crystal & space group & system & lab value & method & remark & computed smallest direct gap [eV] \\
\hline
MgS$_{2}$TeZn$_{2}$ & P3m1, no. 156 & - & - & HSE & - & 1.497 \\
BrCl$_{2}$OTa & C2/m, no. 12 & - & - & DD-RSH-CAM & - & 4.870 \\
F (fluorine) & Fmmm, no. 69 & 2 GPa & - & DFT-LDA & - & 1.578 \\
CdInBiTe & R3m & - & - & r2SCAN0 & doubtful: the k-mesh, or the interpolation on it, may be too coarse & 0.446 \\
ZnS (zinc sulphide) & P3m1, no. 156 & applied [0001]–[1-100] shear of +3.6% & unstrained ZnS (sphalerite, F-43m): band gap = 3.7 eV (0 K) & r²SCAN & - & 2.673 \\
Mg3CdO4 & Imm2 & on the lattice of Mg3ZnO4 & - & RS-DDH & - & 4.967 \\
O$_{8}$Sr$_{6}$Zr & Fm-3m, no. 225 & 6 GPa & - & HSE & - & 5.466 \\
BiTaS4 & I41/a & - & - & HSE & - & 1.719 \\
Cd$_{3}$SeTe$_{2}$ & I-4m2, no. 119 & - & - & HSE06@PBE & - & 1.275 \\
BBaN$_{3}$Sr$_{2}$ & P4/mmm, no. 123 & - & - & r2SCANh & - & 1.023 \\
GeSi2C3 & Cm & +2% biaxial strain in the (001) plane & - & HSE & - & 2.459 \\
InGa3Al3P7 & R3m & - & - & HSEsol & - & 1.990 \\
BaN$_{4}$SrTi$_{2}$ & P4mm, no. 99 & - & - & HSE & - & 1.941 \\
HgSe & P3221 & -2.25% uniaxial strain along [1-100], other dimensions held & unstrained HgSe (F-43m): band gap = 0.0 eV (zero-gap material) & SCAN0 & - & 2.837 \\
Ba3Ca4O7 & Immm & on the lattice of Ba3Sr4O7 & - & GGA-PBEsol & - & 2.314 \\
GeO$_{8}$Si$_{3}$ & C2/m, no. 12 & - & - & HSE & - & 6.173 \\
Ag$_{2}$PbO$_{2}$ (silver plumbite) & C2/c, no. 15 & +2.4% isotropic strain within the (010) plane & - & DD-PBE0 & - & 2.549 \\
ClSTl$_{3}$ & C2/m, no. 12 & - & - & r2SCAN+rVV10 & - & 1.288 \\
CaGa2Se4 & P-42m & - & - & GW (G0W0 from r2SCAN) & - & 2.643 \\
As$_{2}$GaIn$_{3}$P$_{2}$ & Amm2, no. 38 & applied [100]–[010] shear of +3.38% & - & r²SCAN & - & 0.400 \\
Na$_{3}$S$_{3}$SeV & R3m, no. 160 & keeping the Ag$_{3}$VS$_{3}$Se lattice & - & DSH & - & 4.976 \\
AgCd$_{2}$InS$_{4}$ & I-42m, no. 121 & -1.5% isotropic strain within the (001) plane & - & DD-r2SCANH & - & 2.172 \\
Cu$_{2}$MgS$_{4}$Si & I-42m, no. 121 & +2.25% isotropic strain within the (001) plane & unstrained Cu2MgS4Si (orthorhombic, Pmn21): band gap = 3.2 eV & HSE & - & 2.857 \\
TeO$_{2}$ (tellurium dioxide) & Fdd2, no. 43 & applied [100]–[010] shear of +1.5% & unstrained TeO2 (alpha-TeO2 (paratellurite), P41212): smallest direct gap = 3.79 eV (powder, diffuse reflectance spectroscopy) & r2SCANh & - & 5.151 \\
K3AgZn2Se4 & Cm & - & - & GGA-PBEsol & - & 1.355 \\
SiC (silicon carbide) & Imm2, no. 44 & - & SiC (3C, F-43m): smallest direct gap = 6.0 eV (298 K) & GW (G0W0 from HSE06) & - & 2.749 \\
Al$_{2}$GaN$_{3}$ & P6$_{3}$mc, no. 186 & 8 GPa & Al2GaN3 (alloy, P63mc): band gap = 4.87 eV (film, optical transmittance and reflectance) & TASK & - & 4.949 \\
Cd$_{2}$HgS$_{4}$Zn & R3m, no. 160 & ε_[1-100] = +2%, uniaxial & - & r²SCAN & - & 0.933 \\
KNa$_{3}$O$_{2}$ & P-4m2, no. 115 & - & - & GGA-PBEsol & - & 1.943 \\
MgTe (magnesium telluride) & R3m, no. 160 & - & MgTe (F-43m): band gap = 3.6 eV & r2SCAN+rVV10 & - & 3.126 \\
Li$_{2}$NaO$_{4}$V & I-42m, no. 121 & - & - & LMBJ & - & 5.203 \\
CFLaN$_{2}$ & Cmcm, no. 63 & - & - & M08-SO & - & 6.476 \\